DFT results

| compound | symmetry | system | method | remark | result | experiment |
|---|---|---|---|---|---|---|
| tetragonal Cs2ClBr | P4/mmm, No. 123 | - | GW (G0W0@PBE) | - | calculated minimum direct band gap 6.666 eV | - |
| monoclinic HfSn3S6Se2 | Cm, No. 8 | - | PBEsol | - | V/N 23.8 A^3/atom | - |
| ScIn2GaO6 | R3 | +2% uniaxial strain along [1-100] | LDA | - | average electron effective mass 0.28 m_e | - |
| tetragonal Sn3ZnO4 | P4mm, No. 99 | - | PBE+D3(BJ) | - | a 3.871 Å; cell parameter along the c axis 9.184 Å; ρ 5.859 g/cc; average distance from each atom to its closest neighbor 2.157 Å | - |
| cubic SnTe2O6 | Pa-3, No. 205 | - | SevenNet-l3i5 (machine-learned potential) | without LO-TO splitting | maximum zone-center phonon frequency (no LO-TO splitting) 793 cm⁻¹ | - |
| cubic copper(II) selenide (CuSe) | Fm-3m, No. 225 | - | PBE | - | ΔH_f -0.05 eV per atom | CuSe (α, P63/mmc): formation enthalpy -39.5 kJ/mol (298.15 K, direct synthesis calorimetry) |
| ZnTe | P6422 | +2.25% biaxial strain in the (0001) plane | PBEsol | - | V/N 25.8 A^3/atom | unstrained ZnTe (F-43m): volume 28.08 Å³/atom (diffraction) |
| MgSn2O5 | Cmcm | +2% uniaxial strain along [010] | PBE0@PBE | - | calculated E_gap 4.15 eV | - |
| VW4C5 | P-6m2 | - | PBE | - | V/N 10.2 A^3/atom | - |
| SnSi6Ge7 | C2 | - | BLYP | - | calculated E_gap 0.74 eV | - |
| 2H-WTe2 | P63/mmc | - | r2SCAN+rVV10 | - | calculated E_gap 0.98 eV | WTe2 (Pmn21): band gap 0.07 eV (nanostructure, 1 layer, micro-focus laser ARPES at 30-40 K) |
| tetragonal TaNi3 | I4/mmm, No. 139 | constrained to the TaPd3 lattice | PW91 | - | net magnetization 0.00 Bohr magnetons per atom | - |
| monoclinic Hg4TeSeS2 | Cm, No. 8 | - | Stillinger-Weber (force field) | without LO-TO splitting | maximum zone-center phonon frequency (no LO-TO splitting) 334 cm⁻¹ | - |
| CdZnS2 | Cm | +1% uniaxial strain along [001] | PBEsol | - | average electron effective mass 0.14 m_e | - |
| trigonal Ga2AlSb3 | P3m1, No. 156 | +1.6% (0001) biaxial strain, out-of-plane dimension fixed | PBE | - | average distance from each atom to its closest neighbor 2.716 Å; d_min(Sb–first shell) 2.712 Å; longest center-to-vertex distance in the Sb coordination polyhedron 2.723 Å | - |
| La3Ir8Ag | R3m | - | PET-MAD-S 1.6 (machine-learned potential) | - | bulk modulus K 169 GPa | - |
| ZrHf3Si4 | Pmmm | - | PET-OMat-S (machine-learned potential) | - | ΔH_f -0.48 eV per atom | - |
| alpha-sodium hydroxide | Cmcm, No. 63 | P = 6 GPa | HSE06@PBE | - | calculated minimum direct band gap 5.614 eV | - |
| beta-NaS | P63/mmc | - | PBE | - | average electron effective mass 0.48 m_e | - |
| MgSnO3 | R32 | - | RPBE | - | calculated E_gap 2.38 eV | MgSnO3 (phase not stated): optical gap 3.38 eV (film, direct allowed, spray-deposited from 1:1 Mg:Sn solution, annealed at 500 C, Tauc plot) |
| L11 NiCu | - | biaxial ε_∥ = +1%, (0001) plane | PBEsol | doubtful | electronic density of states near the Fermi level (within about 0.2 eV) 0.867 states/eV per atom; electron spin polarization in an energy window around E_F -15.74 % | - |
| rhombohedral Li2SnWSe6 | R3, No. 146 | - | PET-OMat-S (machine-learned potential) | - | ΔH_f -0.52 eV per atom | - |
| tetragonal CsGaRe2O6 | P4/mmm, No. 123 | - | PBE | doubtful | largest local spin magnetic moment μ_spin 0.000 μB | - |
| tetragonal GeInSbS4 | I-4m2, No. 119 | - | MACE-MPA-0 (machine-learned potential) | - | V/N 22.9 A^3/atom | - |
| rutile-type silica | - | uniaxially strained by -3% along [100] | PBE | - | calculated minimum direct band gap 5.418 eV | unstrained SiO2 (P42/mnm): optical gap 8.75 eV (single crystal, 290 K, optical absorption threshold) |
| rhombohedral Zr3Mo3GaSn | R3, No. 146 | - | SevenNet-l3i5 (machine-learned potential) | - | bulk modulus K 151 GPa | - |
| rhombohedral GeSi6C7 | R3m, No. 160 | - | B3LYP | - | calculated E_gap 3.25 eV | - |
| tetragonal AgO4I | I-42m, No. 121 | biaxial ε_∥ = +2%, (001) plane | vdW-DF | - | V/N 17.9 A^3/atom | unstrained AgO4I (I41/a): volume 14.51 Å³/atom (diffraction) |
| rutile zinc fluoride | P4_2/mnm, No. 136 | - | LDA | - | lowest zone-center optical phonon frequency (negative if imaginary) -46.05 cm⁻¹ | - |
| orthorhombic NbTi2VSi4 | Pmmm, No. 47 | - | PBE | - | V/N 14.7 A^3/atom | - |
| tetragonal Mn3Ag2Al5 | P4/mmm, No. 123 | - | MACE-MPA-0 (machine-learned potential) | - | ΔH_f -0.19 eV per atom | - |
| orthorhombic In2GaP3 | Imm2, No. 44 | uniaxially strained by +1.5% along [100] | GW (G0W0@PBEsol) | - | calculated minimum direct band gap 1.622 eV | - |